At the mBEEF level, palladium monogermanide in P63/mmc, #194 shows a V/N of 16.4 Å^3/atom. In the lab, PdGe (Pnma) shows a volume of 15.75 Å³/atom (diffraction). At the SevenNet-0 (machine-learned potential) level, strontium magnesium titanium oxide (SrMg2Ti2O7) in Cm, #8 shows a V/N of 11.6 Å^3/atom. At the PET-OMat-S (machine-learned potential) level, SnGe5SeTe5 in Cm, #8 (+3% uniaxial deformation along [001]) (remark: doubtful: the cells may differ in a second way, such as a distortion that only some of them made, so their differences needn't come from the stated change) shows a V/N of 28.1 Å^3/atom. According to DFT (PBEsol), Pt4GeS5 in R-3m has a V/N of 15.8 Å^3/atom. At the r2SCAN meta-GGA level, La2Bi2In2O in I4/mmm shows a V/N of 29.5 Å^3/atom. According to r2SCAN meta-GGA, Y3IrCuNiAl3 in P-62m, #189 has a V/N of 18.9 Å^3/atom. At the GFN1-xTB (tight binding) level, BAl6P2As5 in Imm2 (+1% biaxial strain in the (001) plane) shows a V/N of 20.4 Å^3/atom. At the PET-OMat-S (machine-learned potential) level, iron germanide (Fe13Ge3) in Pm-3m, #221 (+3% uniaxial deformation along [111]) shows a V/N of 11.9 Å^3/atom.